Compound, Symmetry, Case, Functional, Remark, Result, lab value
C₂H₅N₃O₃, Cc, at 2 GPa, r²SCAN+D3(BJ), -, electron effective mass m* 2.24 m_e, -
NiGe₃S₄, Pmmm, on the lattice of SnGe3S4, r2SCAN meta-GGA, -, density of states within about 0.2 eV of the Fermi energy 0.174 states/eV per atom; near-E_F spin polarization -57.91 %; maximum atom-resolved spin moment 1.469 Bohr magnetons, -
K2NiF4-type Ca2GeO4, I4/mmm, +1.5% biaxial strain in the (100) plane, CHGNet 0.3.0 (machine-learned potential), -, volume per atom 12.3 Å3/atom, "unstrained Ca2GeO4 (Pnma): volume 14.46 Å³/atom (295 K, diffraction)"
V₄Ru₈Ga₃Si, Pmmm, -, rSCAN, -, calculated E_gap 0.00 eV, -
Be₂Mg₅ZnS₈, C2, -, DFT (PBEsol), -, calculated E_gap 3.28 eV, -
B2 strontium monotelluride, -, -, M06-SX, -, calculated E_gap 1.08 eV, SrTe (Fm-3m): smallest direct gap 3.6 eV (optical spectroscopy)
C₂₆H₁₆O₂, P2₁/c, +3% biaxial strain in the (010) plane, HSE06+D3(BJ), -, electron effective mass m* 1.92 m_e, -
Ca₂PdAu₃In₂, P3m1, at 1 GPa, r2SCAN meta-GGA, -, density of states within about 0.2 eV of the Fermi energy 0.452 states/eV per atom, -
YRu, P63/mmc, -, DFT (PBEsol), -, compression modulus 108 GPa, -
C₁₈Br₆, Fdd2, -, vdW-DF2, -, volume per atom 20.6 Å3/atom, "volume 19.28 Å³/atom (150 K, diffraction)"
ZrRuCoGe, P4₂/mmc, -, DFT (PBEsol), -, density of states within about 0.4 eV of the Fermi energy 0.481 states/eV per atom; near-E_F spin polarization 15.63 %; maximum atom-resolved spin moment 0.900 Bohr magnetons; ΔE vs. F4̄3m order -15.92 meV/atom, -
NbPt4S4Se6, P3m1, -, rev-vdW-DF2, -, volume per atom 20.3 Å3/atom, -
In₆WO₁₂, R3̄, "+1.5% biaxial strain in the (11-20) plane, other dimensions held", HSE06 hybrid DFT, -, mean nearest-neighbor separation 2.030 angstrom; shortest bond length from In to its first coordination sphere 2.079 angstrom; maximum first-shell In–neighbour separation r_max 2.326 angstrom, -
orthorhombic plumbous chloride, -, -, r2SCAN meta-GGA, -, hole effective mass (harmonic mean over directions) 1.912 m_e, -
HfFe₂Pd₉, P4/mmm, -, DFT (PBEsol), without LO-TO splitting, highest optical phonon frequency at Γ 216 cm-1, -
Fe2Co2Al3Si, P4/mmm, P4/mmm order with 8% unlike pairs, N12, -, density of states within about 0.4 eV of the Fermi energy 0.775 states/eV per atom; maximum atom-resolved spin moment 0.366 Bohr magnetons, -
Ti₂Ni₃, Cmcm, +3% uniaxial strain along [100], AM05, -, density of states within about 0.2 eV of the Fermi energy 0.798 states/eV per atom, -
MnPd₂Al₄, R3̄m, spins alternating (10-10) planes, DFT (PBEsol), -, volume per atom 14.8 Å3/atom, -
Sr₂Rh₂Co, Immm, -, PET-OMat-S (machine-learned potential), without LO-TO splitting, highest optical phonon frequency at Γ 200 cm-1, -
La₄Ag₃Li, Pmm2, -, r2SCAN meta-GGA, -, volume per atom 28.9 Å3/atom, -
GaBP₂, R3m, -, r2SCAN meta-GGA, -, compression modulus 114 GPa, -
BaSr₃O₈, Pmm2, -, TPSS, -, calculated E_gap 2.73 eV, -
CsBe₄P₃, P4/mmm, -, HSE06 hybrid DFT, doubtful: it includes the strain energy of another functional's geometry, formation enthalpy -0.43 eV per atom, -
MgHgTe₂, Aem2, -, r2SCAN meta-GGA, -, electron effective mass m* 0.12 m_e, -
orthorhombic YbFO, Pnma, -, DFT (PBEsol), -, calculated E_gap 0.00 eV, optical gap 2.1 eV (orthorhombic)
BaCuZn₂, Cmcm, +1.5% uniaxial strain along [100], TM, -, density of states within about 0.2 eV of the Fermi energy 0.529 states/eV per atom, -
NiZn₂O₄, Imma, -1.5% biaxial strain in the (010) plane, DFT (PBEsol), -, ΔE vs. the undeformed cell 4.744 meV/atom; average in-plane stress (tensile positive) -4.363 GPa, -
CaIr₂Pb₇, I4/mmm, on the lattice of CaIr2In7, PET-OMat-S (machine-learned potential), -, elastic stiffness coefficient c44 23.43 GPa; VRH Poisson's ratio 0.402; longitudinal sound velocity v_l (polycrystalline) 3.280 km s⁻¹; polycrystalline shear wave velocity 1.328 km s⁻¹; Debye temperature from elastic constants 156.2 K, -
LiAsO2, P4/nmm, -, HSE06 hybrid DFT, -, calculated smallest valence-to-conduction band gap at the same k-point 1.894 eV, -
BiAsSe₃, P2₁/m, -, evGW@r²SCAN, -, calculated E_gap 0.89 eV, -
KNa4Br5, Immm, -, AM05, -, volume per atom 29.2 Å3/atom, -
Fe₃SnCd₂, P4/mmm, on the lattice of Fe3GaCd2, HSE06 hybrid DFT, -, density of states within about 0.2 eV of the Fermi energy 0.287 states/eV per atom; near-E_F spin polarization -36.68 %; maximum atom-resolved spin moment 3.201 Bohr magnetons, -